Computed values

r2SCAN gives the (01-18) surface of Mn3Pd5Sn2 in R-3m a surface energy of 1.32 J/m2.
HSE06 predicts that HfZr2N4 in Cmcm has an energy of formation of -1.65 eV/atom.
r2SCAN predicts that Rh4In3Al in P4/mmm has an energy of formation of -0.66 eV/atom.
r²SCAN+DMFT at 600 K, paramagnetic gives Sr2RhO4 (distrontium rhodate) in I4/mmm an instantaneous local moment by DMFT of 1.355 μB and a paramagnet's gap by DMFT of 0.0 eV.
r2SCAN gives BaCa2Br6 in P-31m a density of 3.48 g/cm³, an energy above competing phases of 24 meV/atom and a cohesive energy of 3.94 eV/atom.
HSE06 gives BaAl4Se7 in Pc a net moment of 0.00 μB/atom.
r²SCAN+rVV10 gives chalcopyrite silver gallium telluride a theoretical least direct gap of 0.78 eV. Measurements on it find a band gap of 1.31 eV (chalcopyrite, 300 K, direct).
the RPA on the volume (on r²SCAN's orbitals) gives La2PbH2 in I4/mmm a volume by the RPA of 20.31 Å³ per atom.
PBEsol+DMFT at 600 K with a fixed double counting predicts that Co2B (dicobalt boride) in I4/mcm has a magnetic ions' share of the states at the poorer edge of the gap by DMFT, taken as 0 if there is no gap or a wide band sets it of 0.00 %.
r²SCAN+rVV10 predicts that PrSn2 in Cmmm has a volume of 28.1 Å³/atom.
r2SCAN predicts that the (11-1) surface of Ni2V4O9 in Cc has a surface energy of 1.32 J/m2.
r2SCAN gives RbYMnWO6 in P2_1 a shear modulus of 35 GPa and a Young's modulus of 91 GPa.
r2SCAN gives LiIr3 in Imm2 a shear modulus of 124.2 GPa and a Young's modulus of 323 GPa.
r²SCAN+DMFT at 600 K gives Ti6ON2 in P-31m a magnetic ions' share of the states at the poorer edge of the gap by DMFT, taken as 0 if there is no gap or a wide band sets it of 0.00 %.
r2SCAN predicts that DyCo3B2 in P6/mmm (remark: 4f moments left out) has a largest atomic moment of 0.60 μB, a magnetisation of 0.00 T, a size of the spin polarisation at Fermi level of 0.00 % and a lead of parallel spins over the best other order of -16 meV per magnetic atom. Experimentally, it has a saturation moment per atom of 1.267 μB (5 K, SQUID magnetometry).
r2SCAN predicts that Ca2(O2)F2 in C2/m has a bulk modulus of 94 GPa.
r2SCAN gives the (20-21) surface of HfPtAl in P-62m a surface energy of 1.96 J/m2.
the RPA on formation and cohesion (on r²SCAN's orbitals) gives orthorhombic beryllium silicon nitride a cohesive energy by the RPA of 5.66 eV per atom and a formation energy by the RPA of -1.36 eV per atom.
r²SCAN+U predicts that FeIn(BO3)2 in R-3 has a volume of 9.7 Å³/atom.
r2SCAN predicts that quaternary Heusler MnFeCoGa in F-43m (remark: the magnetic order is undecided) has a net moment of 0.00 μB/atom. Measurements on MnFeCoGa (F-43m) find a saturation moment per atom of 0.8 μB (5 K, SQUID magnetometry).
HSE06 predicts that ordered ZnTe0.2Se0.8 in I-4 has an energy of formation of -0.81 eV/atom.
r²SCAN+rVV10 predicts that Sc6SbSe5 in C2/m has a bulk modulus of 86 GPa.
r2SCAN gives SrCu3Ga2 in Cmmm a shear modulus of 40 GPa and a Young's modulus of 103 GPa.
r2SCAN predicts that hemimorphite (Zn4Si2O7(OH)2·H2O) has a net moment of 0.00 μB/atom.
r2SCAN predicts that MnCo4Ga5 in P4/mmm has a bulk modulus of 154 GPa.
PBEsol predicts that MnCoSi2 in P2_1 has a density of 6.51 g/cm³, an energy above competing phases of 31 meV/atom and a states at Fermi level of 0.59 per eV per atom.
diffusion Monte Carlo on cohesion (with LDA's fixed nodes, against r²SCAN+rVV10) gives NaAsTe2 in C2/c a correction by diffusion Monte Carlo to the cohesive energy of -0.13 eV per atom.
r²SCAN+rVV10 predicts that ordered CdTe0.875S0.125 in P-42m has a shear modulus of 14 GPa and a Young's modulus of 37 GPa.
r2SCAN gives the (10-1) surface of Ti2Ta3W in P-1 a work function of 3.48 eV.
r2SCAN predicts that Pt5SiSb in P4/mmm has a volume of 16.1 Å³/atom.
HSE06 predicts that alpha-aluminium fluoride in R-3c has a theoretical band gap of 10.52 eV. As measured, AlF3 (R-3c) has a band gap of 11.0 eV (approximate value).
r2SCAN predicts that SmCrO3 (samarium chromite) in Pnma (bands: r2scan) has a width W of the frontier d bands of 1.69 eV, a strongest hopping in the frontier d bands of 0.194 eV and a spread of the frontier d orbitals' levels of 0.05 eV.